Calculated properties

## monoclinic KCu3P3O8F6 in C2/c, #15
HSE06 results
computed band gap: 4.27 eV

## tetragonal ZrNiPt2 in P4/mmm, #123
r2SCAN results
interband ε2 at 0.5 eV: 4.2
interband ε2 at 0.75 eV: 5.9
interband ε2 at 1 eV: 12
interband ε2 at 1.25 eV: 25
interband ε2 at 1.5 eV: 41
interband ε2 at 2 eV: 37

## triclinic USeCl in P-1, #2
r²SCAN+rVV10 results
electron effective mass m*: 1.50 m₀

## Ca2PtAu3Sn4 in P-4m2
r2SCAN results
computed band gap with SOC: 0.00 eV

## tetragonal MgNi2Pt9 in P4/mmm, #123
r2SCAN results
magnetic moment: 0.00 μ_B/atom

## wurtzite zinc telluride
HSE06 results
computed min. direct gap: 2.35 eV
computed band gap with SOC: 2.03 eV
computed SOC-corrected minimum direct gap: 2.03 eV
observed: ZnTe (P63mc): band gap = 2.3 eV (nanostructure, micro-photoluminescence of single nanowires at room temperature)

## tetragonal NiIrPt in P4/nmm, #129
r2SCAN results
free-carrier plasma energy without interband screening: 6.12 eV
minimum Drude plasma frequency over polarization directions: 5.20 eV
plasmonic quality factor −ε1/ε2 at 633 nm: 0.82
solar energy absorption of an opaque layer: 22 %
luminous transmittance of a 10 nm thick film: 15 %
spectral width of the hyperbolic regime: 0.00 eV

## hexagonal LaPdSi in P63/mmc, #194
r2SCAN results
elastic shear modulus: 32.3 GPa
tensile modulus: 87.1 GPa
negative ratio of transverse to axial strain: 0.35
crystal density: 6.71 g/cm³
bulk modulus of elasticity: 94.0 GPa
universal anisotropy index A^U: 0.19

## monoclinic Na2In2GeSe6 in Cc, #9
r²SCAN+rVV10 results
Se 4p orbital occupancy per atom: 4.6
mean energy of the filled selenium 4p states measured from the valence band edge: -1.65 eV

## tetragonal CoCrGeO6 in P42nm, #102
HSE06 results
maximum magnitude of the atomic-sphere moment μ(Cr): 1.67 μ_B
maximum magnitude of the atomic-sphere moment μ(Co): 0.83 μ_B

## monoclinic Pu2SnCl8 in C2/m, #12
r²SCAN+rVV10 results
energy above the convex hull: 62 meV atom⁻¹
cohesive energy: 4.04 eV per atom
crystal density: 5.08 g/cm³
ΔEf with SOC: -2.079 eV per atom

## orthorhombic Rb4Au2SbP in Amm2, #38
r²SCAN+rVV10 results
energy above the convex hull: 4 meV atom⁻¹
cohesive energy: 2.72 eV per atom
crystal density: 5.48 g/cm³
ΔEf with SOC: -0.558 eV per atom